{"compound": "beta-quartz-type iron phosphate", "observed": "FePO4 (P3121): volume = 13.73 Å³/atom (diffraction)", "method": "r2SCAN+U", "V/N [Å^3/atom]": 16}
{"compound": "Ca2VN3", "space_group": "C2/c", "method": "evGW0 from r2SCAN", "lowest direct quasiparticle bandgap at the evGW₀ level [eV]": 3.27}
{"compound": "CuAlS2", "space_group": "R3m", "observed": "CuAlS2 (I-42d): volume = 18.38 Å³/atom (diffraction)", "method": "r2SCAN", "V/N [Å^3/atom]": 17}
{"compound": "Tl2CuNiCl6", "space_group": "P4/mmm", "method": "r2SCAN+U", "net magnetic moment μ [μB/atom]": 0.0}
{"compound": "NiFe2O4", "space_group": "R3m", "observed": "NiFe2O4 (inverse spinel, Fd-3m): density = 5.26 g/cm³", "method": "r2SCAN", "ρ_calc [g/cm3]": 5.35, "decomposition energy ΔEd (compound minus competing phases) [meV atom⁻¹]": 84, "cohesive energy per atom [eV/atom]": 5.12}
{"compound": "L21 SmAg2In", "method": "r2SCAN", "ρ_calc [g/cm3]": 9.20, "decomposition energy ΔEd (compound minus competing phases) [meV atom⁻¹]": -22, "density of states at the Fermi level [per eV per atom]": 0.33}
{"compound": "Li5Cu3S4", "space_group": "Pm", "method": "PBEsol, at 300 K with vibrations", "vibrationally corrected PBEsol equilibrium volume at 300 K [Å^3/atom]": 13.73}
{"compound": "RbTe6", "space_group": "C2/c", "method": "r2SCAN+rVV10", "net magnetic moment μ [μB/atom]": 0.0}
{"compound": "NiSiAs", "space_group": "P2_1/c", "method": "r2SCAN", "V/N [Å^3/atom]": 15}
{"compound": "GdMnCl", "space_group": "P6_3/mmc", "method": "PBE", "V/N [Å^3/atom]": 25}
{"compound": "Li4Pd5O12", "space_group": "C2/c", "method": "HSE06", "calculated min. direct gap [eV]": 2.54}
{"compound": "FeVO3", "space_group": "R-3", "method": "HSE06", "Eg^HSE06 [eV]": 1.37}